Simulation summary

In₃Ga₃NPSb₄ (Pmm2, no. 25) was studied in PET-OMat-S (machine-learned potential), where its volume equals 27.5 Å³/atom.
Nb₃CO₂ (Amm2, no. 38) was studied in optPBE-vdW, where its volume equals 12.1 Å³/atom.
ScAl2CNO (R-3m) (-3% uniaxial strain along [11-20]) was studied in PBEsol, where its volume equals 10.9 Å³/atom.
Within r²SCAN, PtAu₂Zn₃ (P4/mmm, no. 123) is found to have a volume of 15.1 Å³/atom.
TiCr₂ (Fd3̄m, no. 227) (-1.5% biaxial strain in the (001) plane) was studied in revTPSS, where its volume equals 12.8 Å³/atom. Experiment gives unstrained TiCr2 (P63/mmc) a volume of 14.05 Å³/atom (diffraction).
CaYPS (R3m) was studied in r²SCAN, where its volume equals 23.4 Å³/atom.
Within Stillinger-Weber (force field), CdHgSeTe (R3m) (+3% biaxial strain in the (0001) plane) is found to have a volume of 31.9 Å³/atom.
Within r²SCAN, CdPb₃S₄ (Pm3̄m, no. 221) is found to have a volume of 25.2 Å³/atom.
Within PBEsol, Cs₂K₂OAt₂ (I4/mmm, no. 139) is found to have a volume of 40.7 Å³/atom.
Mn₂NiGe (P4/mmm, no. 123) was studied in PBEsol, where its volume equals 11.7 Å³/atom.
SrAg₂Te₂ (P3̄m1, no. 164) was studied in PBEsol, where its volume equals 28.1 Å³/atom.
Pt₂PdGa (Fmmm, no. 69) was studied in r²SCAN+SOC, where its volume equals 14.9 Å³/atom.